{"compound": "Pb3ZrTi2O9", "space_group": "Pmm2, no. 25", "system": "+1.6% equibiaxial strain in (001)", "method": "PBE0", "calculated electronic band gap [eV]": 4.21}
{"compound": "W3Ni2", "space_group": "P4/mmm, no. 123", "method": "vdW-DF-cx", "calculated electronic band gap [eV]": 0.00}
{"compound": "NaCd4P3", "space_group": "R-3m, no. 166", "method": "PBE0", "calculated electronic band gap [eV]": 1.29, "experiment": "NaCd4P3 (R-3m): band gap 1.0 eV (nanostructure, diffuse reflectance)"}
{"compound": "VTiCN", "space_group": "P4/mmm, no. 123", "system": "[001]–[110] shear strain: +2.4%", "method": "DFT-LDA", "calculated electronic band gap [eV]": 0.00}
{"compound": "GeSi2N4", "space_group": "P21/m, no. 11", "system": "-0.8% equibiaxial strain in (001)", "method": "GLLB-SC", "calculated electronic band gap [eV]": 5.39}
{"compound": "InGaPAs", "space_group": "P3m1", "method": "DFT (PBEsol)", "remark": "doubtful: the gap is so narrow that the bands may be crossed or inverted", "calculated electronic band gap [eV]": 0.04}
{"compound": "arsenic sulfoiodide (AsSI)", "space_group": "Pnma, no. 62", "system": "+2% equibiaxial strain in (001), other strain components zero", "method": "GLLB-SC", "calculated electronic band gap [eV]": 2.32}
{"compound": "Cs2PtAuO6", "space_group": "Fm-3m, no. 225", "method": "TPSS", "calculated electronic band gap [eV]": 0.00}
{"compound": "SnCdSeTe", "space_group": "Pm, no. 6", "system": "cell parameters taken from SnGeSeTe", "method": "HSE06 hybrid DFT", "calculated electronic band gap [eV]": 0.00}
{"compound": "CaZn2As2", "space_group": "P-3m1, no. 164", "method": "B3LYP", "calculated electronic band gap [eV]": 1.52}
{"compound": "zinc-blende Si0.5Ge0.5", "method": "HSE06 hybrid DFT", "calculated electronic band gap [eV]": 1.16, "experiment": "Si0.5Ge0.5 (alloy, amorphous): optical gap 1.43 eV (film, hydrogenated a-Si,Ge:H, about 50 at.% Ge, magnetron sputtered, Tauc plot)"}
{"compound": "BiSbSe2Te", "space_group": "R3m, no. 160", "system": "+1.5% equibiaxial strain in (0001), other strain components zero", "method": "DFT-LDA", "calculated electronic band gap [eV]": 0.20, "experiment": "unstrained BiSbSe2Te (alloy, R-3m): band gap 0.26 eV (5 K, onset of infrared transmittance)"}